crystal, space group, functional, remark, result, observed
SnZrS₄, P2₁, r2SCAN, doubtful, hole effective mass (harmonic mean over directions) 1.090 mₑ, -
bismuth tungstate (Bi₂WO₆), Aea2, PBEsol, -, enthalpy of formation -1.76 eV atom⁻¹, Bi2WO6 (Pca21): formation enthalpy -1441 kJ/mol (oxide-melt solution calorimetry)